Computed values

tetragonal Cu₄BN₂Cl in No. 123 by PET-OMAD-S (machine-learned potential) => C11 147.8 GPa, C12 106.4 GPa, C13 91.38 GPa, C33 170.0 GPa, C44 -24.23 GPa
tetragonal HfGeO₄ (hafnium germanate) in No. 115 by DFT-PBE (remark: doubtful: the cell is unstable against strain in DFT) => C11 238.8 GPa, C12 259.6 GPa, C13 72.84 GPa, C33 179.1 GPa, C44 -659.9 GPa
Pb2MgF6 in P-3m1 by PET-MAD-S 1.6 (machine-learned potential) => C11 74.15 GPa, C12 74.41 GPa, C13 50.10 GPa, C33 100.9 GPa, C44 29.82 GPa
rutile (titanium(IV) oxide) by PET-OMAD-S+D3(BJ) (machine-learned potential) => C11 45.97 GPa, C12 425.3 GPa, C13 161.8 GPa, C33 483.2 GPa, C44 119.1 GPa [measured: C11 273 GPa (rutile, single crystal, 293 K), C12 175 GPa (single crystal, 300 K), C13 146 GPa, C33 483.95 GPa (rutile, single crystal, 298 K), C44 125 GPa (rutile, single crystal, 293 K)]
cubic zirconium(IV) carbide by DFT (LDA) (remark: doubtful) => C11 522.0 GPa, Poisson's ratio (Hill) 0.211, aggregate compressional wave velocity V_P 8.404 km/s [measured: C11 470 GPa (rock salt (B1)), Poisson's ratio 0.196, longitudinal speed of sound 8.24 km/s (298 K)]
cubic Cd₃SiO in No. 221 by DFT-PBEsol => C11 108.3 GPa, C12 67.58 GPa, C44 -6.87 GPa
cubic Ru (elemental ruthenium) in No. 229 by DFT-r2SCAN (remark: doubtful: the cell is unstable against strain in DFT) => C11 65.82 GPa, C12 428.6 GPa, C44 190.5 GPa
cubic AuIn in No. 221 by MACE-MPA-0 (machine-learned potential) => C11 70.49 GPa, C12 63.05 GPa, C44 -3.02 GPa
trigonal InBAlN₃ in No. 156 by PET-OMat-S (machine-learned potential) => C11 -6080 GPa, C12 6444 GPa, C13 114.3 GPa, C33 432.2 GPa, C44 -101.1 GPa
bcc aluminium by DFT-PBEsol (remark: doubtful: the cell is unstable against strain in DFT) => C11 49.53 GPa, C12 85.22 GPa, C44 44.23 GPa
cubic Na₂O (sodium monoxide) in No. 224 by DFT (LDA) => C11 29.99 GPa, C12 36.76 GPa, C44 14.52 GPa
cubic Cu₂Se (dicopper selenide) in No. 224 by PET-OMAD-S+D3(BJ) (machine-learned potential) => C11 54.20 GPa, C12 72.93 GPa, C44 -18.27 GPa
Li2O in Pn-3m by PBE+D3(BJ) (remark: doubtful: the cell is unstable against strain in DFT) => C11 45.63 GPa, C12 58.71 GPa, C44 32.79 GPa
Nb (columbium) by PET-OMat-S (machine-learned potential) => C11 219.5 GPa, C12 144.8 GPa, C44 -7.57 GPa [measured: C11 246.5 GPa (bcc), C12 132 GPa (single crystal, 298 K), C44 28 GPa (bcc, single crystal, ultrasonic)]
trigonal PbSiN₂ in No. 156 by MACE-MPA-0+D3(BJ) (machine-learned potential) (remark: doubtful: the cell is unstable against strain in DFT) => C11 191.9 GPa, C12 70.54 GPa, C13 7.05 GPa, C33 19.71 GPa, C44 -2.19 GPa
tetragonal InAuO in No. 123 by RPBE (remark: doubtful: the cell is unstable against strain in DFT) => C11 61.82 GPa, C12 63.94 GPa, C13 64.87 GPa, C33 120.4 GPa, C44 -1.87 GPa